DFT results

crystal & symmetry & case & measured & theory & remark & bulk modulus [GPa] \\
\hline
YTiO$_3$ & Pm$\bar{3}$m & - & YTiO3 (orthorhombic perovskite (GdFeO3 type), Pnma): bulk modulus 163 GPa (295 K, synchrotron powder XRD in diamond-anvil cell) & PET-OMat-S (machine-learned potential) & - & 179 \\
Rb2WCl6 & Fm-3m & lattice fixed to that of Rb2WBr6 & - & DFT (PBEsol) & - & 3 \\
ordered Mg$_{0.6}$Zn$_{0.4}$O & R$\bar{3}$m & - & - & DFT (PBEsol) & - & 168 \\
TeMoO$_6$ & P4mm & - & - & PET-MAD-S 1.6 (machine-learned potential) & - & 180 \\
Ga$_2$AlP$_2$Sb & P3m1 & - & - & r2SCAN meta-GGA & - & 74 \\
Mn$_6$AgAlC$_2$ & P4/mmm & - & - & DFT (PBEsol) & - & 199 \\
yttrium hexaboride & Pm$\bar{3}$m & - & bulk modulus 165.9 GPa (cubic CaB6-type, 300 K, synchrotron X-ray diffraction in diamond anvil cell) & BLYP & - & 165 \\
Mg2Hg2STe3 & Pmm2 & - & - & PET-OMat-S (machine-learned potential) & - & 36 \\
HgSnSe$_2$ & R$\bar{3}$m & - & - & PET-OMat-S (machine-learned potential) & - & 50 \\
rock-salt lanthanum monosulphide & - & - & bulk modulus 83 GPa (fcc) & DFT (PBEsol) & - & 90 \\
nickel & - & - & bulk modulus 180 GPa (fcc) & DFT (PBEsol) & - & 230 \\
Au & Fm-3m & - & bulk modulus 173.2 GPa (fcc, 293 K) & DFT (PBE) & - & 146 \\
trigonal tellurium & P3$_1$21 & - & bulk modulus 23 GPa (298 K) & r2SCAN meta-GGA & doubtful: it relaxed to a cell whose proportions differ from the given one's by over 8% & 17 \\
CoPdSi & F$\bar{4}$3m & - & - & DFT (PBE) & - & 173 \\
NbCd3 & Pm-3m & - & - & DFT (PBE) & - & 95 \\
Nb$_3$W$_3$Al$_2$ & R32 & - & - & PET-OMAD-S (machine-learned potential) & - & 191 \\